Computed values

Within DFT (PBEsol), Heusler Ni2MnSn [#225] is found to have a V/N of 13 Å³/atom. Experiment gives it a volume of 13.85 Å³/atom (diffraction). Vanadium substituting for Ti (site 2 of 2) in lanthanum dititanate (La2Ti2O7) [#36] (1 in every 8 substituted) was studied in r2SCAN meta-GGA (remark: doubtful), where its maximum atom-resolved spin moment equals 0.682 μB. F_O (site 3 of 4) in rhenium molybdenum oxide (Re2MoO9) [#65] (5.56% F-doped) was studied in DFT (PBEsol), where its lattice parameter along the a axis equals 7.337 Å, its b-axis length equals 12.75 Å, its c-axis length equals 3.804 Å, its mean dopant-site bond length (CN = 2) equals 1.992 Å and its change in average atomic volume equals 0.507 %. Fe_Zr in cubic barium zirconium oxide (14.3% Fe-doped) was studied in DFT (PBE), where its lattice parameter along the a axis equals 4.193 Å, its mean dopant-site bond length (CN = 6) equals 2.016 Å and its change in average atomic volume equals -2.453 %. N_O in portlandite CaH2O2 (1 in every 12 substituted) was studied in revPBE+D3(BJ), where its cell spin magnetic moment equals 1 μB and its maximum atom-resolved spin moment equals 0.763 μB. Within DFT-LDA, Cl6 Cs2 Si1 [#225] (remark: doubtful) is found to have a hole eff. mass (directional harmonic avg.) of 1.613 m_e. Within PET-OMAD-S (machine-learned potential), rock-salt TiC [Fm-3m] is found to have a longitudinal wave speed cL in a polycrystal of 9.839 km/s, a S-wave velocity of the polycrystalline material of 5.593 km/s and a ΘD (elastic) of 862.4 K. When it is measured, the longitudinal speed of sound is 10.03 km/s (298 K), the transverse speed of sound is 6.1 km/s (ceramic, 96% dense, pulse-echo ultrasonic) and the Debye temperature is 940 K (from elastic constants). Within DFT (PBEsol), C1 Hf4 P4 [#139] (remark: doubtful: the cell is unstable against strain in DFT) is found to have an elastic tensor component C11 of 122.5 GPa, an elastic tensor component C12 of 143.1 GPa, an elastic tensor component C13 of 69.21 GPa, an elastic tensor component C33 of 104.8 GPa and an elastic tensor component C44 of -70.81 GPa. Within r2SCAN meta-GGA, neutral Cd_Hg in cadmium mercury zinc sulfide (CdHgZn2S4) [#156] (vs. pure elements, 32 atoms/cell) (remark: doubtful: it includes the strain energy of another functional's geometry) is found to have an energy of formation of -1.2 eV. Neutral Ge_Si (site 1 of 2) in ordered Ge0.5Si2.5N4 [#82] (vs. pure elements, 28 atoms/cell) was studied in PBEsol+D3(BJ) (remark: doubtful: it includes the strain energy of another functional's geometry), where its energy of formation equals 2.5 eV. The (100) surface of BiAs [C2/m] (7.2 Å film) was studied in DFT (PBEsol), where its mean NN distance equals 2.701 Å, its film thickness measured between the outermost atomic centers equals 5.368 Å and its shortest interatomic distance d_min equals 2.604 Å. Within SevenNet-l3i5+D3(BJ) (machine-learned potential), the (11-20) surface of ZnZrO3 [R3c] (7.9 Å film) is found to have an E_surf of 1.4 J/m².